Simulation summary

* tetragonal NaClF [I4/mmm]: SCAN (remark: doubtful: it includes the strain energy of another functional's geometry) ΔEf -1.95 eV atom⁻¹
* C5H5FBrN [P21/m]: HSE06+BSE electron–hole binding energy of the lowest direct excitonic state 1.095 eV, photon energy of the first optically allowed exciton resonance 2.541 eV
* orthorhombic Cd4OS3 [Pmn21]: TM calculated direct gap Eg,dir 0.771 eV
* tetragonal Pt6ZnSb [P4/mmm], (001) in-plane biaxial strain of +1.2%: r2SCAN average volume per atom 15.8 A^3/atom
* rhombohedral CaInI3 [R3m]: SevenNet-l3i5 (machine-learned potential) (remark: doubtful: it includes the strain energy of another functional's geometry) ΔEf -1.23 eV atom⁻¹
* Si [C2/m], +3.6% biaxial strain in the (010) plane: rMS-RPBEl (remark: doubtful) CBM effective mass 0.29 m0 [experiment: unstrained Si (phase not stated): electron mass = 0.19 m_e (smallest effective mass)]
* InBi [P4/nmm], -3.6% biaxial strain in the (100) plane: MS0 mean density of states in a window of roughly ±0.2 eV centred on EF 0.274 states/eV per atom, average in-plane normal stress (+ tensile, − compressive) -2.060 GPa
* 1T-NbSe2 [P-3m1], -2.4% uniaxial strain along [11-20]: LDA average volume per atom 20.1 A^3/atom [experiment: unstrained NbSe2 (P-6m2): volume = 21.56 Å³/atom (diffraction)]
* ScRh4Ga3 [Pmmm]: r2SCAN calculated E_gap 0.00 eV
* Na5H4F [R-3m]: r2SCAN directional harmonic mean hole mass ⟨1/mh*⟩⁻¹ 2.349 m0
* orthorhombic TaNi [Pnma]: r2SCAN ΔEf -0.18 eV atom⁻¹
* UNi2In [Fm-3m]: r2SCAN+SOC mean density of states in a window of roughly ±0.2 eV centred on EF 1.310 states/eV per atom
* orthorhombic Cu4Lu4Se7S [Imm2]: PBEsol CBM effective mass 0.24 m0
* orthorhombic Mn3B4 [Immm], (100) in-plane biaxial strain of -2.4%: PBEsol maximum first-shell bond length around boron 1.726 Å, out-of-plane strain ε⊥ for the (100) orientation 2.070 %
* rhombohedral SnGe3O6 [R3]: SCAN calculated direct gap Eg,dir 3.593 eV
* monoclinic ScCuV2O7 [C2]: r2SCAN-L ΔEf -2.52 eV atom⁻¹